Simulation summary

| Crystal | Symmetry | Case | Theory | Theoretical E_g^dir [eV] | measured |
|---|---|---|---|---|---|
| chalcopyrite LiGaTe2 | I-42d | on the r2SCAN+rVV10 structure | G0W0@r2SCAN, plus r2SCAN's shift by spin-orbit coupling | 2.81 | band gap = 2.41 eV |